DFT results

Br9Cs3Sn2 (space group P3m1, #156) / r²SCAN+rVV10 / density 4.48 g/cm³ / energy above competing phases 6 meV/atom / cohesive energy 3.03 eV/atom
KMn2O4 (space group C2/m) / DFT (PBE) / volume 13.4 Å³/atom
Cu2MoSe4 (space group P-42m, #111) / r²SCAN+rVV10 / formation energy -0.39 eV/atom
BaCu2O2 (space group C222, #21) / DFT (PBEsol) / formation energy -1.34 eV/atom
Ag2GeIn2Se6 (space group Cc, #9) / r²SCAN+rVV10 / volume 26.1 Å³/atom [observed: volume 25.76 Å³/atom (diffraction)]
SrCr(BO3)2 (space group P-1) / r²SCAN+U / volume 11.0 Å³/atom
AlNiSc (space group Imma, #74) / DFT (r2SCAN) / formation energy -0.62 eV/atom
lead zirconate (space group Pnma, #62) / hybrid DFT (HSE06) / calculated least direct gap 3.36 eV
Ba3Ir4Sn4 (space group I-43m) / DFT (PBE) / formation energy -0.47 eV/atom
AsOsSb (space group P2/m, #10) / DFT (r2SCAN) / magnetic moment 0.00 μB/atom
ullmannite-type IrSSb / vdW-DF3-opt2 / formation energy -0.51 eV/atom
RaTe2 (space group C2/c, #15), temperature: 300, doping: 20 / scattering in proportion to the density of states in r²SCAN with spin-orbit coupling / Seebeck coefficient with 10²⁰ electrons per cm³ at 300 K, with scattering in proportion to the density of states -97 μV/K / Seebeck coefficient with 10²⁰ holes per cm³ at 300 K, with scattering in proportion to the density of states 206 μV/K